DFT results

rhombohedral ILaNa2O6 [#148]
functional: HSE06 hybrid DFT
net magnetic moment μ: 0.00 μB/atom

tetragonal BiFPbSe2 [#129]
functional: r2SCAN+rVV10
atomic volume: 24.7 A^3/atom

TbMnO3 [Pnma], interstitial O
functional: r2SCAN meta-GGA
remark: 4f moments left out
binding energy (BE) of one additional O atom: -1.56 eV
V(host + one O atom) − V(host): 3.0 Å³
Δμ_tot of the cell upon incorporation of a single O atom: 2 μ_B
magnitude of the volume change on inserting one O atom: 3.03 Å³

cubic F6K2MgNi [#225]
functional: r2SCAN+U
net magnetic moment μ: 0.00 μB/atom

monoclinic Ba2CoO8P2 [#14], compare: mixture
functional: GGA-PBEsol
PBEsol equilibrium volume: 14.39 A^3/atom
E_f (PBEsol): -2.497 eV per atom
largest atomic magnetic moment calculated with the PBEsol functional: 2.44 μ_B
experiment: volume = 14.55 Å³/atom (diffraction)

LiHf2N3 [Cmcm]
functional: r2SCANh
calculated bandgap: 1.54 eV

hexagonal CGe2Mo2 [#194]
functional: r2SCAN meta-GGA
G-modulus: 60 GPa
tensile modulus: 163 GPa

tetragonal Be4SeTe3 (114) surface [#115]
functional: r2SCAN meta-GGA
adsorption energy of intact CH4 (r²SCAN): -0.07 eV

trigonal Al3Ca3O14SbSi2 [#150]
functional: a hybrid's calculation of manganese's light (HSE06 ΔSCF on r2SCAN+U's structure, scaled to measurement)
Mn²⁺ photoluminescence (PL) energy: 1.999 eV

Sr2NiTaO6 [I4/m]
functional: r2SCAN meta-GGA
atomic volume: 12.0 A^3/atom

Fe5Co2 [R-3m], (10-10) surface
functional: r2SCAN meta-GGA
surface energy per unit area: 2.86 J/m²

rhombohedral Br2Ho2N [#166]
functional: r2SCAN+rVV10
D_calc: 7.72 g/cm3
energy relative to competing phases: -28 meV atom⁻¹
electronic DOS g(EF): 0.27 per eV per atom

La2Pd3Cd [Pnma]
functional: r2SCAN meta-GGA
D_calc: 8.70 g/cm3
energy relative to competing phases: 25 meV atom⁻¹
atomization energy per atom: 4.32 eV per atom
electronic DOS g(EF): 0.43 per eV per atom

rhombohedral Ge8Mg7O24Pb [#146], without spin polarization
functional: r2SCAN+U
atomic volume: 10.2 A^3/atom

rhombohedral MgO2Zn [#166]
functional: HSE06 hybrid DFT
net magnetic moment μ: 0.00 μB/atom

Tl2BeCl4 [Pnma]
functional: r2SCAN+rVV10
atomic volume: 25.5 A^3/atom